DFT results

1. PtSeTe (space group P3m1), sheet, 4 layers: rev-vdW-DF2 mean NN distance 2.618 Å, thickness t measured between outermost atomic centres 17.98 Å, mean spacing of neighbouring layers 5.094 Å
2. ScN (space group I4/mmm), neutral N monovacancy, N-rich chemical potentials, 32 atoms per supercell, biaxial ε_∥ = -3% in (001): DFT (PBE) ΔE_f 3.34 eV
3. WC (space group Cmcm): r2SCAN meta-GGA mean density of states in a window of roughly ±0.2 eV centred on E_F 0.404 states/eV per atom, mean Fermi velocity ⟨v_F⟩ 7.440 10⁵ m/s
4. MoAl5 (space group C2/c): r2SCAN meta-GGA length of lattice vector a 8.493 Å, unit-cell parameter b 4.901 Å, lattice constant c 9.184 Å
5. (001)-oriented B1 KI surface, film 17.5 angstroms in thickness: DFT-LDA calculated band-gap energy 3.77 eV; vs measured: bulk KI (rocksalt, Fm-3m): band gap 6.0 eV
6. CuAu-ordered In₀.₅Ga₀.₅P, Mg substitutional on In, sublattice concentration 1/8: DFT (PBE) length of lattice vector a 4.024 Å, lattice constant c 5.781 Å, average distance from the dopant site to its 4 nearest neighbors 2.512 Å, change in average atomic volume -0.564 %
7. In2Ga4SeS5, Cd substituting for Ga (site 1 of 4) in a sheet, 1 in 12: r2SCAN meta-GGA total magnetization of the cell 1 μ_B, max. atomic spin moment m_s 0.084 μ_B
8. W2Mo (space group Cmmm), (010) surface, 9.5 Å film: r2SCAN meta-GGA work function Φ 3.96 eV
9. Bi2Sc2S3Te3 (space group Cm): PBE+D3(BJ) orientationally averaged effective hole mass (harmonic average) 0.493 mₑ
10. TiTaSi₂ (space group R-3m): PET-OMat-S (machine-learned potential) (remark: without LO-TO splitting) highest-frequency Γ mode without LO–TO splitting 376 cm-1
11. fluorite CdF2 (space group Fm-3m), (111) surface, 19.0 Å film: DFT (PBEsol) conduction band minimum below the vacuum level 5.40 eV; vs measured: CdF2 (fluorite, Fm-3m): electron affinity 4 eV (single crystal, photoemission yield)
12. ordered SnPbSe₀.₅S₁.₅ (space group I4/mmm): DFT (PBEsol) E_form -0.49 eV/atom
13. InScAl₄N₆ (space group P3m1), neutral antisite Sc on the Al sublattice (site 3 of 4), 36 atoms per supercell, pure elements as reference: DFT (PBEsol) ΔE_f -0.44 eV
14. AlTaO₄ (space group Cmmm): HSE06@PBE calculated band-gap energy 3.77 eV
15. ordered Ga₀.₅Al₀.₅As₀.₅Sb₀.₅ (space group P3m1): SevenNet-l3i5 (machine-learned potential) E_form -0.27 eV/atom
16. Fe₄Co (space group C2/m): DFT (PBEsol) (remark: doubtful) length of lattice vector a 8.014 Å, unit-cell parameter b 2.416 Å, lattice constant c 5.921 Å, density 9.393 g cm⁻³, mean NN distance 2.404 Å, conventional-cell β 119.4 °
17. (010)-oriented YTaO₄ surface (space group P2/c), film 5.4 angstroms in thickness: DFT (PBEsol) conduction band minimum below the vacuum level 2.77 eV
18. arsenopyrite-type RuSbTe (space group P21/c), (001) surface, 12.1 Å film: DFT (PBE) (remark: doubtful: it includes the strain energy of another functional's geometry) surface energy per unit area 0.91 J/m²
19. Rb2MnHgF6 (space group Fm-3m): DFT (PBEsol) E_form -2.34 eV/atom
20. InGa₂Al₃P₆ (space group P31m): WC conduction-band effective mass 0.30 mₑ
21. Cu₂WP₂Cl₂, Ta substitutional on W in a sheet, sublattice concentration 1/4: r2SCAN+rVV10 (remark: doubtful: it includes the strain energy of another functional's geometry) energy of substitution -1.17 eV
22. (11-20)-oriented In₂CO surface (space group P3m1), film 7.4 angstroms in thickness: DFT (PBE) conduction band minimum below the vacuum level 4.88 eV
23. ordered In₀.₅Ga₀.₅Se (space group P4/nbm): AM05 (remark: doubtful: it includes the strain energy of another functional's geometry) E_form -0.44 eV/atom
24. BPS2O2 (space group C2): DFT (PBEsol) mean high-frequency relative permittivity 4.357, polarization-averaged long-wavelength refractive index 2.087
25. (110)-oriented fluorite SrF₂ surface, film 10.0 angstroms in thickness: HSE06@PBE calculated band-gap energy 7.48 eV
26. Sc4Sb3AsSe8Te4 (space group R3m): GLLB-SC orientationally averaged effective hole mass (harmonic average) 0.290 mₑ
27. MgCdZnTe₃ (space group Imm2): LDA+U orientationally averaged effective hole mass (harmonic average) 0.247 mₑ
28. (010)-oriented Si₂GeN₄ surface (space group P2₁/m), film 4.4 angstroms in thickness: HSE06@PBE calculated direct gap E_g,dir 2.020 eV
29. (010)-oriented MoP₂ surface (space group Cmc2₁), film 22.3 angstroms in thickness: DFT (PBEsol) mean NN distance 2.265 Å, extent of the slab's atomic coordinates along the surface normal 21.23 Å, minimum interatomic distance 2.149 Å
30. Sb₂Se₂Te (space group R3m), atomically thin sheet, 3-layer: HSE03 (remark: doubtful) IP 4.36 eV
31. SrAl2Si2 (space group P-3m1), Cd substituting for Al, 1 in 12: DFT (PBEsol) mean density of states in a window of roughly ±0.4 eV centred on E_F 0.187 states/eV per atom
32. Pt (space group Fm-3m): DFT (PBEsol) volume 15.0 A^3/atom; vs measured: volume 15.09 Å³/atom (diffraction)